First-principles data

According to PBE, rutile-type WO2 has a V/N of 11.3 A^3/atom. Experiment gives WO2 (P21/c) a volume of 11.09 Å³/atom (diffraction). At the PET-OMat-S (machine-learned potential) level, MgZnO2 in Pm (+0.5% biaxial strain in the (001) plane) shows an energy relative to the unstrained structure of 0.507 meV atom⁻¹ and an average in-plane stress (σ_xx + σ_yy)/2 (tensile > 0) of 1.636 GPa. At the PET-MAD-S 1.6 (machine-learned potential) level, CoZr3Ni2Si3 in P3m1, No. 156 (-3% biaxial strain in the (0001) plane) shows a V/N of 16.2 A^3/atom. According to vdW-DF-cx, CoPd2Ni3 in Amm2, No. 38 (-3.6% biaxial strain in the (001) plane) has an average DOS within approximately ±0.2 eV of the Fermi level of 1.333 states/eV per atom, a spin polarization around the Fermi energy of -74.58 % and a maximum local spin moment of 1.811 Bohr magnetons. At the PBEsol level, ordered In0.5Sc0.5N in P-4m2, No. 115 (+1% biaxial strain in the (001) plane, other dimensions held) shows a lowest Γ-point phonon frequency excluding acoustic modes (imaginary reported as negative) of 163.6 1/cm and an orientationally averaged electronic relative permittivity ε_r,∞ of 6.960. At the WC level, a free-standing 2D crystal of NbSnSe4 shows an average DOS within approximately ±0.2 eV of the Fermi level of 0.451 states/eV per atom. At the GFN1-xTB (tight binding) level, MoSSe in P-6m2, No. 187 (P-6m2 order with 30% unlike pairs) (remark: doubtful: it relaxed to a cell whose proportions differ from the given one's by over 8%) shows an E_rel (reference: P-6m2 ordering, 35% unlike pairs) of -5.986 meV atom⁻¹. At the PBE level, HfVAlC in P-3m1, No. 164 (P-3m1 order with 0% unlike pairs) shows an a of 3.134 Å, a c of 13.65 Å, a D_calc of 7.675 g/cm3 and a mean nearest-neighbor separation of 2.311 Å. At the PBEsol level, Ti2NbMoAl12 in Pmmm, No. 47 (-0.5% biaxial strain in the (100) plane) shows a d_max from Ti to its first coordination shell of 2.844 Å and a (100) out-of-plane strain of 0.322 %. At the PBEsol level, LaYGa2O6 in P4/mmm, No. 123 (at 9 GPa) shows an a of 3.777 Å, a c of 7.547 Å, a D_calc of 7.146 g/cm3, a mean nearest-neighbor separation of 2.036 Å, a minimum first-shell distance around O of 1.864 Å and a d_max from O to its first coordination shell of 1.909 Å. At the PBEsol level, NbRh in Pmma, No. 51 (-1% uniaxial strain along [010]) shows an average DOS within approximately ±0.2 eV of the Fermi level of 0.990 states/eV per atom, a mean Fermi velocity ⟨v_F⟩ of 4.122 10⁵ m/s, an energy relative to the unstrained structure of 1.461 meV atom⁻¹ and a σ (uniaxial, tension positive) of -3.350 GPa. At the PBE level, BaCdF4 in R-3m, No. 166 shows a calculated direct band gap of 4.427 eV. According to PBE, AuAgAl in R3m, No. 160 has a V/N of 17.3 A^3/atom. According to PBE+D3(BJ), ordered GaSe0.75S0.25 in P3m1, No. 156 (+2% uniaxial strain along [1-100]) has a mean transverse normal strain of -0.487 %. According to PBEsol, TaZn2 in P6_3/mmc, No. 194 (remark: doubtful) has an average DOS within approximately ±0.4 eV of the Fermi level of 0.506 states/eV per atom. At the LDA level, ordered Ge0.2Si0.8C in I-4m2, No. 119 (+1.6% biaxial strain in the (001) plane) shows an energy relative to the unstrained structure of 6.892 meV atom⁻¹ and an average in-plane stress (σ_xx + σ_yy)/2 (tensile > 0) of 6.505 GPa.